Q: What does PET-OMat-S (machine-learned potential) give for orthorhombic In3Ti5 in Cmmm, #65?
A: The arithmetic mean of the Voigt and Reuss shear moduli is 34.43 GPa, the polycrystalline Young's modulus (Hill) is 91.94 GPa, the polycrystalline Poisson's ratio ν (Hill average) is 0.335, the speed of sound (longitudinal, polycrystalline) is 4.639 km s⁻¹, the vt (polycrystal) is 2.310 km s⁻¹ and the Debye temperature derived from elastic moduli is 290.3 K.

Q: What does evGW0@r2SCAN give for rhombohedral SnLa2MgO6 in R-3, #148?
A: The theoretical minimum direct energy gap is 7.161 eV.

Task: estimate the r2SCAN result for tetragonal CO2 in P4_2/mnm, #136 (at 2 GPa).
Answer: effective mass of electrons 0.70 m_e

Q: What does r2SCAN give for tetragonal In2Sr3O6 in I4/mmm, #139?
A: The V/N is 15.8 A^3/atom.

Q: What does GAM give for Zn2Cd2S2SeTe in Aem2?
A: The strong-absorption onset (α = 10 μm⁻¹) is 2.532 eV, the R(589 nm) is 23.68 %, the refractive index at a wavelength of 589 nm is 2.867, the imaginary refractive index (589 nm) is 0.270, the refractive index at a wavelength of 193 nm is 1.861 and the imaginary refractive index (193 nm) is 1.672.

Q: What does PBEsol give for hexagonal Co3Pd in P-6m2, #187?
A: The total magnetic moment per atom is 1.33 μB per atom.

Q: What does RS-DDH give for rhombohedral FeLiF6 in R-3, #148?
A: The maximum local spin moment is 2.876 μ_B.

Q: What does PBEsol give for Pt?
A: The second-order elastic constant C44 is 80.78 GPa, the polycrystalline Poisson's ratio ν (Hill average) is 0.391, the speed of sound (longitudinal, polycrystalline) is 4.204 km s⁻¹, the vt (polycrystal) is 1.776 km s⁻¹ and the Debye temperature derived from elastic moduli is 242.4 K.
Experimentally, it has a C44 of 77 GPa (fcc), a Poisson's ratio of 0.39, a longitudinal speed of sound of 4.08 km/s (polycrystal), a transverse speed of sound of 1.72 km/s and a Debye temperature of 234 K (0 K).

Task: estimate the PBEsol result for tetragonal Cu4Lu in I4/m, #87.
Answer: V/N 13.9 A^3/atom

Q: What does r2SCAN give for a freestanding sheet of Sn2HfS6 (+2.4% in-plane biaxial strain)?
A: The energy relative to the unstrained structure is 12.46 meV atom⁻¹ and the average in-plane stress (tensile positive) is 2.091 N/m.

Task: estimate the r2SCAN result for tetragonal CuCdAs in I4_1md, #109 (cell parameters taken from CaCuAs).
Answer: mean NN distance 2.507 Å and ⟨d⟩ from the Cd site to its 12 NNs 3.171 Å

Q: What does PET-OMat-S (machine-learned potential) give for trigonal Au7Si2 in P-3m1, #164?
A: The formation enthalpy is 0.10 eV per atom.

Task: estimate the PBEsol+DMFT result for rhombohedral Sn3In2Ni3 in R-3m, #166.
Answer: largest paramagnetic-state d-shell local moment at long times 0.086 μ_B, maximum equal-time d-shell moment 0.959 μ_B and ratio of the quasiparticle effective mass to the band mass 1.331

Q: What does r2SCAN give for SnMnCrO6 in P312?
A: The DOS within ~0.2 eV of EF is 0.339 states/eV per atom, the spin polarization near EF is 100 % and the maximum local spin moment is 2.800 μ_B.

Task: estimate the LDA result for SrAu2Se2 in C2/c.
Answer: effective mass of electrons 0.24 m_e

Q: What does r2SCAN+rVV10 give for monoclinic RuMnBr6 in C2/m, #12 (-0.8% (010) biaxial strain)?
A: The lattice parameter along the a axis is 6.381 Å, the unit-cell edge length b is 11.28 Å, the lattice parameter c is 6.358 Å, the crystal density is 4.908 g cm⁻³, the mean NN distance is 2.495 Å and the shortest Br–neighbor distance in the first coordination shell is 2.444 Å.